Computed values

DFT-PBEsol gives cadmium telluride a V/N of 34 A^3/atom. In experiments on CdTe (F-43m), the volume is 34.01 Å³/atom (diffraction). DFT-PBEsol predicts that cubic antiperovskite Ca3GeO (space group Pm-3m) (at 2 GPa) has a V/N of 20 A^3/atom. In experiments on Ca3GeO (Pm-3m) at ambient pressure, the volume is 21.14 Å³/atom (diffraction). DFT-PBEsol predicts that cubic stannous oxide (space group P2_13) has a V/N of 18 A^3/atom. Experiment gives SnO (P4/nmm) a volume of 17.48 Å³/atom (diffraction). rVV10 gives monoclinic ordered W0.5Mo0.5Te1.75Se0.25 (space group Pm) a V/N of 26 A^3/atom. DFT-PBEsol gives tetragonal NiAu2Zn (space group P4/mmm) a V/N of 14 A^3/atom. EAM (force field) gives rhombohedral ZrTiFeAl3 (space group R3m) (remark: doubtful: it relaxed to a cell whose proportions differ from the given one's by over 8%) a V/N of 16 A^3/atom. DFT (LDA) predicts that tetragonal copper zinc tin sulfide (space group I-4) has a V/N of 19 A^3/atom. Experimentally, it has a volume of 20.02 Å³/atom (293 K, diffraction). Tersoff (force field) gives hexagonal ordered Si0.5Ge0.5 (space group P-6m2) ((0001) in-plane biaxial strain of +0.5%) a V/N of 21 A^3/atom. Stillinger-Weber (force field) gives trigonal ordered HgS0.625Te0.375 (space group P3m1) a V/N of 28 A^3/atom. DFT-PBEsol predicts that tetragonal BaAg2S2 (space group I4_1/amd) has a V/N of 26 A^3/atom. In the lab, BaAg2S2 (P-3m1) shows a volume of 23.97 Å³/atom (diffraction). DFT-HSE06 predicts that tetragonal V3B2 (space group P4/mbm) has a V/N of 10 A^3/atom. Measurements on it find a volume of 10.02 Å³/atom (diffraction). rSCAN predicts that tetragonal CaTi2Ir2 (space group I4/mmm) has a V/N of 19 A^3/atom. DFT-r2SCAN predicts that trigonal Sc2TiN3 (space group P-3m1) has a V/N of 11 A^3/atom. DFT-HSE06 predicts that monoclinic Na2Te5 (space group C2/m) has a V/N of 34 A^3/atom. DFT-r2SCAN predicts that tetragonal AgCuZnSiSe4 (space group I-4) ((100) in-plane biaxial strain of +0.5%) has a V/N of 23 A^3/atom. MACE-MPA-0 (machine-learned potential) gives monoclinic Rb4RhO4 (space group C2/m) a V/N of 22 A^3/atom.